Calculations on SnPbSi2O8 in Cmmm with PET-OMat-S (machine-learned potential) yield a Hill shear modulus of 92.19 GPa, an E_VRH of 239.9 GPa, a polycrystalline Poisson's ratio ν (Hill average) of 0.301, a longitudinal acoustic velocity (polycrystalline average) of 6.997 km s⁻¹, a speed of sound (shear waves, polycrystal) of 3.733 km s⁻¹ and a θD from elastic constants of 564.0 K.
Calculations on Li₂PdGa in F4̄3m with HSE06 yield an atomic volume of 13.9 Å3/atom.
With Stillinger-Weber (force field), we obtain for HgZnSeS in Cc (remark: without LO-TO splitting) a highest Γ-point phonon frequency of 432 cm^-1.
Calculations on B2 PdIn (uniaxial strain ε = +0.8% along [110]) with mBEEF yield a density of states within about 0.2 eV of the Fermi energy of 0.307 states/eV per atom, an average Fermi velocity of 11.20 10⁵ m/s, a strain energy of 0.234 meV atom⁻¹ and a uniaxial tensile stress (negative in compression) of 0.802 GPa.
With HSE06, we obtain for CsLiMgTe₂ in C2/m (remark: without LO-TO splitting) a highest Γ-point phonon frequency of 327 cm^-1.
With r2SCAN+D3(BJ)-ATM, we obtain for BeS in P42/mnm an E_form of -1.22 eV/atom. As measured, BeS (F-43m) has a formation enthalpy of -233 kJ/mol (298 K, thermochemical tables).
Calculations on NaBO₂ in I4̄2d with MACE-MPA-0 (machine-learned potential) yield an E_form of -2.30 eV/atom. Measurements on NaBO2 (R-3c) find a formation enthalpy of -977 kJ/mol (298 K).
Calculations on AgAl₅ in Pmmm with r2SCAN yield a lattice parameter a of 2.828 Å, a b-axis lattice constant of 3.996 Å, a lattice constant c of 8.613 Å, a density ρ of 4.141 g/cc and an average nearest-neighbor distance ⟨dNN⟩ of 2.828 Å.
With r2SCAN, we obtain for LaSbO4 in C2/c (remark: doubtful) a harmonic average of the effective mass of holes over crystal directions of 3.067 m₀.
With PBEsol, we obtain for BSi₂P in I4̄2d (uniaxial strain ε = +2.4% along [100]) a strain energy of 4.874 meV atom⁻¹ and a uniaxial tensile stress (negative in compression) of 4.532 GPa.
Calculations on MgTlBiCl₆ in P312 (biaxial ε∥ = +2.4%, (112̄0) plane) with N12 yield a theoretical bandgap energy of 3.73 eV.
Calculations on ScAl₃ in R3̄m with PBEsol yield an elastic tensor component C33 of 193.6 GPa, an elastic tensor component C44 of 74.65 GPa, a polycrystalline Poisson's ratio ν (Hill average) of 0.177, a longitudinal acoustic velocity (polycrystalline average) of 7.914 km s⁻¹, a speed of sound (shear waves, polycrystal) of 4.957 km s⁻¹ and a θD from elastic constants of 633.4 K. As measured, ScAl3 (L1_2, Pm-3m) has a Poisson's ratio of 0.22 (298 K).
With PET-OMAD-S+D3(BJ) (machine-learned potential), we obtain for Hf₂TiSe₃S₃ in P1 an atomic volume of 20.3 Å3/atom.
Calculations on HfPt₂Ag in I4/mmm with PET-OMat-S (machine-learned potential) (remark: without LO-TO splitting) yield a highest Γ-point phonon frequency of 169 cm^-1.
Calculations on CaAgInSe₃ in Cm with optB86b-vdW (remark: doubtful: it includes the strain energy of another functional's geometry) yield an E_form of -0.79 eV/atom.
With optPBE-vdW, we obtain for Sc2GeTe in P63/mmc a density of states within about 0.2 eV of the Fermi energy of 0.203 states/eV per atom.